[r2SCAN] Rb2TeO3 in P321, #150, biaxial ε∥ = -1.5%, (0001) plane: volume = 22.5 Å³ per atom; vs experiment: unstrained Rb2TeO3 (C2/m): volume 22.73 Å³/atom (diffraction)
[PBEsol] FrRbAg2TeSe in C2/m: volume = 32.8 Å³ per atom
[PET-MAD-S 1.6+D3(BJ) (machine-learned potential)] CaAlBiO in P6_3mc, #186 (remark: without LO-TO splitting): highest zone-center phonon = 753 cm⁻¹
[LDA] Lu7InO12 in Pm, #6 (remark: doubtful): hole mass (harmonic mean over directions) = 2.211 m_e